Calculated properties

In2GaAlSe6 (C2/c) by PBEsol => volume 25.7 Å³/atom
lanthanum cobalt oxide (Pnma, orthorhombic) by MACE-MPA-0 (machine-learned potential) => volume 12.0 Å³/atom; vs observed: LaCoO3 (Pm-3m): volume 11.15 Å³/atom (diffraction)
ordered In₀.₂Ga₀.₈P₀.₈Sb₀.₂ (Imm2, orthorhombic) by PBEsol => volume 22.5 Å³/atom
BSi₂As (I4̄2d, tetragonal) by PET-MAD-S 1.6 (machine-learned potential) => volume 16.2 Å³/atom
CsKSnF6 (C2) by SevenNet-l3i5 (machine-learned potential) => volume 24.0 Å³/atom
Sc9Bi3CN2 (P-3m1) by HSEsol => volume 17.8 Å³/atom
BiScSb₂Se₆ (Cm, monoclinic) by MACE-MPA-0+D3(BJ) (machine-learned potential) => volume 26.2 Å³/atom
Sr4IrO6 (R-3c) by SevenNet-l3i5 (machine-learned potential) => volume 15.2 Å³/atom; vs observed: volume 14.79 Å³/atom (diffraction)
MoCoAs₂ (P6₃/mmc, hexagonal) by r2SCAN => volume 14.8 Å³/atom
NaAg2Cl3 (I4/mmm) by PET-OMAD-S+D3(BJ) (machine-learned potential) => volume 19.7 Å³/atom
ordered Ga₀.₅Al₀.₁₂₅In₀.₃₇₅As₀.₇₅Sb₀.₂₅ (Cm, monoclinic) by PET-MAD-S 1.6 (machine-learned potential) => volume 26.4 Å³/atom
Ga₄Ir₅Nb (P4/mmm, tetragonal) by PBEsol => volume 14.1 Å³/atom
ordered InTe₀.₇₅S₀.₂₅ (Fmm2, orthorhombic) by PET-MAD-S 1.6 (machine-learned potential) => volume 31.6 Å³/atom
Zr₄C₂SbS (P6̄m2, hexagonal) by PBEsol => volume 16.3 Å³/atom
ordered Cd₀.₂Hg₀.₂Mg₀.₁Zn₀.₅Se (Pm, monoclinic) by PBEsol => volume 25.2 Å³/atom
pyrite-type magnesium ditelluride (Pa3̄, cubic) by PET-OMat-S (machine-learned potential) => volume 30.0 Å³/atom; vs observed: volume 28.89 Å³/atom (diffraction)
Cu₃Ni₂Pt (R3̄m, rhombohedral) by r2SCAN => volume 11.9 Å³/atom
AgPdCa₄ (P4/mcc, tetragonal) by LDA => volume 26.4 Å³/atom
SrGeV₂O₈ (C2/m, monoclinic) by PBEsol => volume 13.7 Å³/atom
Cu₂Ac₂O₂SeS (Imma, orthorhombic) by MACE-MPA-0 (machine-learned potential) => volume 19.4 Å³/atom
Ca3Nb2O8 (C2/m) by CHGNet 0.3.0 (machine-learned potential) => volume 15.3 Å³/atom
LaRu2Al2B (P4/mmm) by PBEsol => volume 16.4 Å³/atom; vs observed: volume 16.73 Å³/atom (295 K, diffraction)
Sc₆GeTe₄S (C2/m, monoclinic) by HSE06 => volume 23.3 Å³/atom
Sn₂Pt₃SeS₉ (Cm, monoclinic) by rev-vdW-DF2 => volume 20.6 Å³/atom
Sn₂Mg (C2/m, monoclinic) by MACE-MPA-0 (machine-learned potential) (remark: doubtful: it relaxed to a cell whose proportions differ from the given one's by over 8%) => volume 25.4 Å³/atom
PbIn₂HgCl₄ (C2/m, monoclinic) by r2SCAN => volume 30.0 Å³/atom
AgAuHf (P4/mmm, tetragonal) by MACE-MPA-0 (machine-learned potential) => volume 18.6 Å³/atom
WAlSe4 (C2/m) by PBEsol => volume 20.7 Å³/atom
InGa3S4 (Cm) by PET-OMat-S+D3(BJ) (machine-learned potential) => volume 22.5 Å³/atom
hexagonal delafossite CuYO₂ by PBEsol => volume 15.0 Å³/atom
AlCo₂Si (Fm3̄m, cubic) by PBEsol => volume 10.8 Å³/atom
Zn2PCl (I-42d) by HSE06 => volume 22.5 Å³/atom